| formula | symmetry | measured | method | energy of formation [eV/atom] |
|---|---|---|---|---|
| 8H hexagonal perovskite LiBa4Ta3O12 | - | - | r²SCAN+D3 | -3.3 |
| orthorhombic In4Te3 | Pnnm, #58 | formation enthalpy -235.5 kJ/mol (powder, 298.15 K, bomb calorimetry of the reaction with Te to InTe) | r²SCAN0 | -0.5 |
| CrB-type YSi | Cmcm | formation enthalpy -135 kJ/mol (298 K) | HSE06 hybrid DFT | -0.9 |
| monoclinic Ba2B6O9(OH)4 | P2_1, #4 | - | BEEF-vdW | -2.2 |
| Ti2SnC MAX phase | - | - | r²SCAN+D3 | -0.8 |
| TaMn2 | P63/mmc | formation enthalpy -43.51 kJ/mol, or -0.1503 eV/atom (C14 Laves, MgZn2-type, high-temperature direct synthesis calorimetry) | AM05 | -0.3 |
| Heusler Pd2HfAl | Fm-3m, #225 | - | RPBE | -0.8 |
| triclinic Rb2In2(Te4O10)(TeO3)2 | P-1, #2 | - | revTPSS | -1.3 |